Computed values

Q: What does r2SCAN give for neutral Pt on the Cu site (site 3 of 3) in PtCu5 (Cmmm, no. 65) (36-atom supercell)?
A: The mean density of states in a window of roughly ±0.4 eV centred on EF is 0.333 states/eV per atom.

Task: estimate the PBE+rVV10L result for the (110) surface of TiSnTe4 (Imma, no. 74) (film 11.4 angstroms in thickness) (remark: doubtful: it includes the strain energy of another functional's geometry).
Answer: surface energy 0.30 J m-2

Q: What does revPBE+D3(BJ) give for Se at the I position (3-fold site) in orthorhombic barium diiodide (x_Se = 6.25%)?
A: The total spin magnetic moment of the cell is 1 μB and the maximum site-projected spin moment is 0.785 μB.

Q: What does PBEsol give for ordered NiGe0.5Si0.5 (Pmc2_1, no. 26)?
A: The V/N is 12.5 Å³ per atom.

Task: estimate the MACE-MPA-0 (machine-learned potential) result for a neutral O vacancy (site 3 of 3) in HfTi3O8 (C2/m) (36-atom cell, from the pure elements).
Answer: ΔEf 4.04 eV

Q: What does LDA give for Sb at the Te position (site 6 of 6) in Mg3Cd5Se2Te6 (Cm, no. 8) (site fraction 1/18) (remark: doubtful)?
A: The calculated width of the largest electronic gap close to EF is 0.312 eV.

Task: estimate the RPBE result for the (0001) surface of 4H-elemental silver (P6_3/mmc, no. 194) (film 7.0 angstroms in thickness) (remark: doubtful: it includes the strain energy of another functional's geometry).
Answer: surface energy 0.55 J m-2
Experimentally, Ag (Fm-3m) has a mean surface energy of 1.12 J/m² (at the melting point).

Task: estimate the PBE result for TiFeCo2 (Fm-3m, no. 225).
Answer: V/N 12.4 Å³ per atom

Task: estimate the HSE06@PBE result for tetragonal lithium metaborate.
Answer: calculated VBM–CBM gap 9.15 eV
Experiment gives LiBO2 (P21/c) an optical gap of 7.56 eV (vacuum-UV transmission cutoff).

Q: What does PBE+D3(BJ) give for AuAlSe2 (Pmn2_1, no. 31)?
A: The lattice parameter a is 3.927 Å, the cell length b is 10.82 Å, the unit cell dimension c is 4.381 Å, the ρ_calc is 6.811 g/cm3, the average distance from each atom to its closest neighbor is 2.451 Å and the mean interlayer spacing ⟨d⟩ is 5.412 Å.

Task: estimate the PBE result for the (100) surface of CoNiGe2 (Pmn2_1, no. 31) (film 5.1 angstroms in thickness).
Answer: average distance from each atom to its closest neighbor 2.323 Å, film thickness (nucleus to nucleus) 3.339 Å and shortest nearest-neighbor distance 2.304 Å

Q: What does SevenNet-l3i5 (machine-learned potential) give for the (001) surface of rock-salt SnTe (Fm-3m) (15.7 Å film)?
A: The surface energy is 0.17 J m-2.

Q: What does PBE+D3(BJ) give for ordered Mo0.25W0.75Se3 (P4, no. 75) (remark: doubtful: the cell and its end members may not have kept one structure)?
A: The enthalpy of mixing ΔH_mix from the P4/ncc end members WSe3 and MoSe3 is -0.270 meV atom⁻¹.

Q: What does PBE+D3(BJ)-ATM give for ordered Al0.5Ga0.5Sb (P-4m2, no. 115)?
A: The V/N is 29.0 Å³ per atom.

Q: What does PBE give for S substituting for P in Fe3P (I-4) (12.5% S)?
A: The mean density of states in a window of roughly ±0.4 eV centred on EF is 0.913 states/eV per atom, the degree of spin polarisation around EF is -33.13 %, the total spin magnetic moment of the cell is 45.53 μB and the maximum site-projected spin moment is 2.247 μB.

Task: estimate the HSE06@PBE result for K3SbSe4 (potassium tetraselenoantimonate) (R3c, no. 161) (remark: doubtful).
Answer: calculated width of the largest electronic gap close to EF 2.342 eV

Q: What does PBE give for the (001) surface of galena (lead sulphide) (Fm-3m, no. 225) (film 9.0 angstroms in thickness)?
A: The calculated minimum vertical band gap is 1.007 eV.
Experimentally, bulk PbS (rocksalt, Fm-3m) has a smallest direct gap of 0.41 eV (300 K).

Task: estimate the r2SCAN result for TaSi3C4 (P3m1, no. 156).
Answer: calculated VBM–CBM gap 0.00 eV

Q: What does PBEsol give for the (110) surface of HfTiGe2Si2 (F222, no. 22) (film 6.5 angstroms in thickness)?
A: The workfunction is 4.64 eV.

Task: estimate the r2SCAN result for Si2GeSn (R3m).
Answer: V/N 24.3 Å³ per atom

Q: What does PBE give for the (010) surface of MnP-type PdSi (Pnma) (3.5 Å film)?
A: The workfunction is 4.58 eV.

Task: estimate the PBE result for a two-dimensional (2D) nanosheet of SnGeRhVTe6 (remark: doubtful).
Answer: workfunction 4.74 eV

Task: estimate the PBEsol result for the (110) surface of fluorite-type cobalt disilicide (film 5.6 angstroms in thickness).
Answer: average distance from each atom to its closest neighbor 2.284 Å, film thickness (nucleus to nucleus) 3.786 Å and shortest nearest-neighbor distance 2.270 Å

Q: What does SevenNet-l3i5 (machine-learned potential) give for the (11-20) surface of Li4Mg2AuGa (R3m) (9.2 Å film)?
A: The surface energy is 0.49 J m-2.